First-principles data

beta-Si3N4; HSE06@PBE; computed smallest direct gap: 5.970 eV [experiment: Si3N4 (Fd-3m): band gap 4.85 eV (powder, soft X-ray emission and absorption)]
Pt2CuAl6 in P-3m1, at 2 GPa; DFT (PBEsol); volume: 16.3 Å³ per atom
rutile GeO2 in P42/mnm, +1.6% biaxial strain in the (001) plane; DFT (r2SCAN); lowest optical phonon at the zone centre (negative if imaginary): 172.8 cm⁻¹
Hf3 O8 Sn1 in Cmmm; DFT (r2SCAN); lowest optical phonon at the zone centre (negative if imaginary): -278.9 cm⁻¹
Gd1 Ir1 Si3 in I4mm; DFT (LDA); net moment: 1.37 μB per atom
In3GaSe4 in P3m1, +2% biaxial strain in the (0001) plane; PET-OMAD-S+D3(BJ) (machine-learned potential); volume: 27.0 Å³ per atom
Al1 Bi2 Fe1 O6 in R3; MACE-MPA-0 (machine-learned potential); lowest optical phonon at the zone centre (negative if imaginary): 76.96 cm⁻¹
C2 Si1 Ti1 in R3m, (0001) plane strained biaxially by +2%; WC; hole mass (harmonic mean over directions): 1.344 m_e
Mo1 N2 Ru1 in Pnnm; DFT (PBE) (remark: doubtful: the cells may differ in a second way, such as a distortion that only some of them made, so their differences needn't come from the stated change); density of states within about 0.4 eV of the Fermi level: 0.707 states/eV per atom; energy relative to the Cmc21 order: 22.81 meV/atom
AuGa3 in Pm-3n, at 2.5 GPa; DFT (PBEsol); volume: 17.0 Å³ per atom
Mn1 Nb2 O7 in Cm; DFT (r2SCAN); largest spin moment on one atom: 2.900 μB
ordered Hg0.5Zn0.5S0.5Te0.5 in Pmm2, (001) plane strained biaxially by +0.8%; DFT (PBE); lattice constant a: 4.264 Å; lattice constant b: 4.367 Å; lattice constant c: 6.047 Å; density: 6.277 g/cm³; mean distance to the nearest neighbour: 2.546 Å; shortest distance from Te to its first shell of neighbours: 2.658 Å